According to r²SCAN+rVV10, Y2NiSnSe6 (space group P2_1/c, No. 14) has an enthalpy of formation of -1.21 eV atom⁻¹. At the r²SCAN+U level, Ga2CrO5 (space group C2/m) shows a volume per atom of 10.1 Å3/atom. According to r²SCAN+U+rVV10, Ba4ZnScOsMoO12 (space group P63mc) has a shear modulus G of 61 GPa and an elastic modulus of 160 GPa. At the r2SCAN level, Zn2BeO3 (space group C2/c) shows a crystal density of 4.94 g/cm³, an energy relative to the most stable decomposition products of 103 meV per atom and a cohesive energy E_c of 4.52 eV atom⁻¹. At the r²SCAN with spin-orbit coupling in second variation level, Fe4C (space group P6_122, No. 178) shows a r2SCAN orbital moment on the atom with the largest magnetic moment of 0.063 Bohr magnetons. According to r²SCAN+U, MoO2 (space group Fm-3m, No. 225) has an enthalpy of formation of -2.08 eV atom⁻¹. Measurements on MoO2 (P21/c) find a formation enthalpy of -2.0309 eV/atom (298 K). At the r²SCAN+rVV10 level, the (110) surface of In2GeTe (space group I-42d) shows an IP of 4.82 eV. At the r2SCAN level, MnGeO4 (space group P4_2/m, No. 84) shows a volume per atom of 9.2 Å3/atom. According to r2SCAN, WOsC (space group P6_3mc, No. 186) has an enthalpy of formation of 0.10 eV atom⁻¹. At the r2SCAN level, the Mn3PdGa8 (101) surface (space group P4/mmm, No. 123) shows a specific surface energy of 1.14 J m⁻². At the r2SCAN level, Ca3LaMnBi5 (space group C2/m) shows a largest site-resolved magnetic moment of 4.38 Bohr magnetons, a μ_0M of 0.00 T, a Fermi-level spin polarization magnitude of 0.00 % and an energy gain of the FM state over the most stable alternative spin configuration of -15 meV per magnetic atom. At the r2SCAN level, Ag2Se (space group Cmcm, No. 63) (no spin) shows an enthalpy of formation of -0.11 eV atom⁻¹. Experimentally, Ag2Se (P212121) has a formation enthalpy of -42.8 kJ/mol (at 298 K, by solid-state galvanic cell measurements). According to r2SCAN, Cu5GaO4 (space group R-3m, No. 166) has a crystal density of 6.42 g/cm³, an energy relative to the most stable decomposition products of 77 meV per atom and a cohesive energy E_c of 4.20 eV atom⁻¹. According to r2SCAN, HfVPd6 (space group Fm-3m, No. 225) has a shear modulus G of 89 GPa and an elastic modulus of 231 GPa. At the r²SCAN+rVV10 level, HfP2Se7 (space group C2, No. 5) shows an enthalpy of formation of -0.47 eV atom⁻¹. According to r²SCAN+U, Cu2V2O7 (space group P-1) has a net moment per magnetic atom from an unconstrained noncollinear calculation of 0.00 Bohr magnetons. At the r2SCAN level, CsKCoH3 (space group P-1, No. 2) shows a crystal density of 2.83 g/cm³, an energy relative to the most stable decomposition products of 117 meV per atom, a cohesive energy E_c of 2.35 eV atom⁻¹ and a density of states at the Fermi level of 0.05 per eV per atom. According to HSE06, LiCa3RuO6 (space group R-3c) has a calculated E_gap of 2.85 eV. According to spin-polarised G₀W₀@HSE06 (with PBEsol+U's spin-orbit coupling added), Mn3VO4 (space group Cmmm) (start: HSE06) has a HSE06+G0W0 band gap with spin-orbit coupling of 2.43 eV, a conduction band edge spin splitting (HSE06+G0W0 with SOC) of 0.00 eV and an E(lowest empty d) − E_CBM (G₀W₀/HSE06 + SOC) of 1.82 eV. According to r2SCAN, the Fe2Co4AlGe (112) surface (space group P4/mmm, No. 123) has a work function φ of 4.67 eV. At the r2SCAN level, CrAgAl2 (space group P4/mmm) shows a volume per atom of 15.1 Å3/atom. According to r²SCAN+rVV10, NaHgSb (space group F-43m, No. 216) has an enthalpy of formation of -0.33 eV atom⁻¹. At the r2SCAN level, Cu3GaO6 (space group I4_1/amd, No. 141) shows an enthalpy of formation of -0.91 eV atom⁻¹. According to r2SCAN, GdPaO4 (space group R-3m) has a volume per atom of 13.3 Å3/atom. At the r2SCAN level, the Al4TiO8 (11-26) surface (space group R-3m, No. 166) (remark: perhaps lowered by a distortion) shows a specific surface energy of 0.89 J m⁻². At the r²SCAN+rVV10 level, AlC3N5 (space group Pmmn, No. 59) shows a crystal density of 2.59 g/cm³, an energy relative to the most stable decomposition products of 136 meV per atom and a cohesive energy E_c of 5.91 eV atom⁻¹. According to HSE06, RbTlI2Br2 (space group Pnma, No. 62) has a net magnetization of 0.00 Bohr magnetons per atom. According to r²SCAN+rVV10, HfTaMoSe6 (space group C2, No. 5) has a largest site-resolved magnetic moment of 0.31 Bohr magnetons and a μ_0M of 0.00 T. According to r2SCAN, TiGeF6 (space group R-3, No. 148) has a volume per atom of 17.4 Å3/atom. At the r²SCAN+rVV10 level, NiAs-type VTe (space group P6_3/mmc, No. 194) shows a crystal density of 6.54 g/cm³. At the HSE06 with spin-orbit coupling level, PbSnSe2 (space group R-3m, No. 166) shows a calculated E_gap of 0.14 eV. At the r²SCAN+U level, Ag2MoO5 (space group I4_1/a, No. 88) shows a maximum altermagnetic spin splitting of 0.49 eV, an avg. altermagnetic splitting ΔE_avg of 0.128 eV and an E(lowest non-altermagnetic order) − E(lowest altermagnetic order) of 1.4 meV per magnetic atom.